| compound | space group | theory | remark | formation energy [eV per atom] | experimental value |
|---|---|---|---|---|---|
| K3Ag3Sb2 | R-3m | MS2 | - | -0.32 | - |
| CdHgZn6Se8 | P3m1 | DFT-LDA | doubtful: it includes the strain energy of another functional's geometry | -0.50 | - |
| Cd6SSe5 | C2/m | GGA-PBEsol | - | -0.49 | - |
| ZrRhCuSn | F-43m | GGA-PBEsol | - | -0.57 | - |
| BaAg2Ga2 | I4/mmm | WC | - | -0.35 | - |
| Fe2AlSi2 | P-3m1 | RPA@r2SCAN | - | -0.17 | - |
| Ni6HfAl | P-6m2 | GGA-PBEsol | - | -0.43 | - |
| Cd2Mg2S3Se | R3m | SCAN+rVV10 | - | -1.17 | - |
| TiMoNi | Fmmm | revTPSS | doubtful: it includes the strain energy of another functional's geometry | -0.18 | - |
| Ti4GaGe | P4/mmm | MACE-MPA-0 (machine-learned potential) | - | -0.42 | - |
| HfCu5Al | P4/mmm | rSCAN | doubtful: it includes the strain energy of another functional's geometry | 0.10 | - |
| NaK4NBr2 | R-3m | GGA-PBEsol | - | -0.63 | - |
| CsSnTe3 | P-1 | r²SCAN | - | -0.60 | - |
| YAu2Ge2 | I4/mmm | HSE | - | -0.51 | - |
| BaYAgSTe2 | Cmcm | r²SCAN | - | -1.64 | - |
| GaAlIn2SbAs3 | Pmm2 | PET-OMAD-S (machine-learned potential) | - | -0.22 | - |
| LuInGa | P-6m2 | PET-MAD-S 1.6 (machine-learned potential) | - | -0.43 | - |
| MgTi2Mo | P4/mmm | DFT-LDA | - | -0.03 | - |
| K2GeBr4 | C2/m | rev-vdW-DF2 | - | -1.56 | - |
| Ag3Ga | Pm-3m | optPBE-vdW | - | 0.02 | - |
| Bi2Te2Se | Immm | GGA-PBEsol | - | -0.19 | Bi2Te2Se (R-3m): formation enthalpy = -101.6 kJ/mol, or -0.2106 eV/atom (powder, 298 K, EMF of concentration cells) |
| ZnSi3 | P-6m2 | GGA-PBEsol | - | 0.32 | - |
| MoNi3Zn2 | P4/mmm | GGA-PBEsol | - | -0.20 | - |
| Ga2Al3PSb4 | R3m | HSE | - | -0.31 | - |
| HfZrCo2As2 | P-4m2 | RPA@r2SCAN | - | -0.84 | - |
| Sr2ZnCuAs2 | P-6m2 | SCAN | - | -0.82 | - |
| Cu2Ir | Cmcm | MACE-MPA-0 (machine-learned potential) | - | 0.15 | - |
| Ga3Al3P2As4 | P3m1 | PET-MAD-S 1.6 (machine-learned potential) | - | -0.54 | - |
| Ta3Fe | P4/mmm | HSE | - | 0.04 | - |
| Mo2IrRh | P4/mmm | MS2 | doubtful: it includes the strain energy of another functional's geometry | -0.25 | - |
| YScZr | P3m1 | HSE | - | 0.12 | - |
| In5As3Sb2 | R3m | r²SCAN | - | -0.30 | - |